Within r²SCAN, BaYCuFeO5 (P4mm) is found to have a calculated VBM–CBM gap of 0.46 eV.

antiperovskite Ca3GeN was studied in r²SCAN (remark: the magnetic order is undecided), where its magnetization M equals 0.11 μB/atom.

MgCu2O2 (I4_1/amd, #141) was studied in derived from VASP (r2SCAN) and from the RPA on formation and cohesion (on r2SCAN's orbitals), where its absolute difference between the RPA and DFT formation energies equals 0.06 eV atom⁻¹.

Al2ZnAu7 (I4/mmm, #139) was studied in r²SCAN, where its volume equals 17.7 Å3/atom.

Ti2Fe4O9 (P1, #1) was studied in r²SCAN, where its formation energy equals -2.26 eV atom⁻¹.

K3SbS3 (P213) was studied in HSE, where its calculated VBM–CBM gap equals 3.55 eV.

Within HSE, CdHg2Te2Se (Cmc2_1, #36) is found to have a calculated VBM–CBM gap of 0.42 eV.

Within r²SCAN, MgAg2SiSe3S (Pc, #7) (remark: the crystal is unstable) is found to have a decomposition energy for Se(s) loss of 0.35 eV per Se atom.

BeGeP2 (I-42d, #122) was studied in DD-r2SCANH with spin-orbit coupling, where its excess of the smallest direct bandgap over the fundamental bandgap at the DD-r2SCANH level equals 0.38 eV.

Within r²SCAN, NiSb2 (Pnnm, #58) is found to have a shear modulus G of 49 GPa and a modulus of elasticity of 126 GPa.

Within G0W0 with the Wannier-Mott model (from r2SCAN), Sn2Hg3Ag4Se9 (P1, #1) (remark: with the binding by the Wannier-Mott model) is found to have a calculated optical gap E_opt from G_0W_0 plus the Bethe-Salpeter equation of 1.00 eV and a lowest zero-momentum exciton energy EX (G0W0/BSE) of 1.00 eV.

Within a photovoltaic cell's simulation (drift-diffusion, with HSE06's gap and AMSET on r2SCAN's bands), SnZnAsP (I2_12_12_1, #24) is found to have a power conversion efficiency under 520 nm laser illumination of 29.2 %, a fill factor (FF) under a 520 nm laser of 82 %, a short-circuit current per unit incident power under 520 nm laser illumination of 407 mA/W and an open-circuit voltage (VOC) at a laser wavelength of 520 nm of 0.88 V.

Within r²SCAN, SeO2 (P4_2/mbc, #135) is found to have a volume of 15.2 Å3/atom. Experimentally, it has a volume of 14.75 Å³/atom (286 K, diffraction).

Within r²SCAN, W2B3(013) surface (Imm2, #44) is found to have a surface formation energy of 2.39 J m⁻².

Within r²SCAN, CaCoSi2 (P21/m) is found to have a shear modulus G of 69 GPa and a modulus of elasticity of 171 GPa.

ZrSe2Cl2 (C2/m, #12) was studied in r2SCAN+rVV10, where its formation energy equals -1.59 eV atom⁻¹.

Co2KSe2 (I4/mmm, #139) was studied in r²SCAN, where its largest atomic magnetic moment equals 2.06 μB, its μ0M equals 0.00 T and its FM stabilisation energy against the most favourable competing order equals -2 meV per magnetic atom. Measurements on it find an ordered moment of 0.72 μB (single crystal, for Co, SQUID-VSM magnetisation).

Within r²SCAN, BiAuNa2(100) surface (Cmcm, #63) is found to have a surface formation energy of 0.30 J m⁻².

Within r²SCAN, LiPdH3 (Pm-3m) is found to have a formation energy of -0.30 eV atom⁻¹.

Ni7Sr3N4 (Immm, #71) was studied in r²SCAN (remark: the magnetic order is undecided), where its magnetization M equals 0.13 μB/atom.

Within diffusion Monte Carlo on cohesion (with LDA's fixed nodes, against r2SCAN+rVV10), SiP (C2/m, #12) is found to have a diffusion Monte Carlo correction to the cohesive energy of -0.18 eV atom⁻¹.

ordered MgSn0.5Ge0.5N2 (I-42m, #121) was studied in AFQMC on the volume (with the RPA's size correction), where its bulk modulus from auxiliary-field quantum Monte Carlo equals 151.6 GPa, its volume from auxiliary-field quantum Monte Carlo equals 12.73 Å3/atom and its auxiliary-field quantum Monte Carlo correction to the volume equals 0.2 %.

tetragonal WO3 (P4/nmm, #129) was studied in HSE, where its Young's modulus calculated with HSE06 equals 243 GPa, its elastic shear modulus μ at the HSE06 level equals 98 GPa and its bulk modulus (K) equals 156.4 GPa. As measured, WO3 (P21/c) has a bulk modulus of 27 GPa.

GaHg2AgSe4 (I-42m, #121) was studied in HSE, where its calculated VBM–CBM gap equals 0.60 eV.

Within HSE, In2GeTe (I-42d, #122) is found to have a calculated VBM–CBM gap of 0.40 eV.

Within r²SCAN, stannite Cu2HgSnSe4 (I-42m) is found to have a D_calc of 6.41 g/cm^3, a formation energy with respect to competing phases of -1 meV per atom, a cohesive energy (E_coh) of 3.04 eV atom⁻¹ and a N(EF) of 0.01 per eV per atom. Experiment gives it a density of 6.47 g/cm³ (tetragonal).

The (114) surface of Th3Ni2B2C3 (I4/mmm) (no spin) was studied in r²SCAN, where its surface formation energy equals 1.53 J m⁻².

Within r2SCAN+rVV10, Tb3Cu4Sn4 (Immm) is found to have a formation energy of -0.61 eV atom⁻¹.

Co2Re(100) surface (Fd-3m, #227) was studied in r²SCAN, where its work function equals 4.35 eV.

Within r²SCAN, Ti3Cu3S8 (R-3m, #166) is found to have a volume of 17.7 Å3/atom.

Within the RPA on formation and cohesion (on r2SCAN's orbitals), Al5Sb3Te3 (Pmm2, #25) is found to have a RPA atomization energy per atom of 3.27 eV atom⁻¹ and a RPA energy of formation ΔEf of -0.46 eV atom⁻¹.

Within r²SCAN, YScO4 (Cm, #8) is found to have a high-frequency dielectric constant ε∞ (r2SCAN) of 4.20.